Calculated properties

r2SCAN meta-GGA predicts that SnMoSe4 (P-6m2) (on the lattice of SnMoS4) has a near-Fermi-level density of states (DOS, window half-width ≈ 0.2 eV) of 0.322 states/eV per atom.
DFT (PBE) gives tetragonal AlZn2V (P4/mmm, No. 123) (-3% (100) biaxial strain) a near-Fermi-level density of states (DOS, window half-width ≈ 0.2 eV) of 0.343 states/eV per atom, an average electron speed at the Fermi level of 4.337 10⁵ m/s, a strain-induced change in total energy of 21.63 meV per atom and a mean biaxial stress (tension positive) of -8.391 GPa.
DFT (PBEsol) predicts that tetragonal VBiSr2O6 (P4/mmm, No. 123) (remark: not the ground state) has a near-Fermi-level density of states (DOS, window half-width ≈ 0.2 eV) of 0.269 states/eV per atom, a spin polarization around the Fermi energy of 68.76 % and a maximum spin magnetic moment on a single atom of 0.814 μB.
WC gives tetragonal PtRu (P4/mmm, No. 123) (+0.8% (001) biaxial strain) a near-Fermi-level density of states (DOS, window half-width ≈ 0.2 eV) of 1.398 states/eV per atom, an average electron speed at the Fermi level of 4.655 10⁵ m/s, a strain-induced change in total energy of 2.580 meV per atom and a mean biaxial stress (tension positive) of 3.262 GPa.
revPBE gives TaWNi6 (P-6m2) a near-Fermi-level density of states (DOS, window half-width ≈ 0.2 eV) of 0.581 states/eV per atom.
DFT (PBEsol) predicts that ZnPbAl (P4mm) (remark: doubtful) has a near-Fermi-level density of states (DOS, window half-width ≈ 0.2 eV) of 0.438 states/eV per atom and an average electron speed at the Fermi level of 9.989 10⁵ m/s.
DFT (PBEsol) gives tetragonal CoLaAsO (P4/nmm, No. 129) (pressurized to 4 GPa) a near-Fermi-level density of states (DOS, window half-width ≈ 0.2 eV) of 0.338 states/eV per atom, a spin polarization around the Fermi energy of 25.01 % and a maximum spin magnetic moment on a single atom of 0.517 μB.
r2SCAN meta-GGA gives monoclinic GaMn3 (P2_1/m, No. 11) (+1% (010) biaxial strain) (remark: doubtful: the run may have ended in a false, metastable or unconverged electronic or spin state) a near-Fermi-level density of states (DOS, window half-width ≈ 0.2 eV) of 0.751 states/eV per atom and a maximum spin magnetic moment on a single atom of 3.397 μB. In the lab, unstrained GaMn3 (I4/mmm) shows an ordered moment of 3 μB (powder, for Mn, neutron diffraction).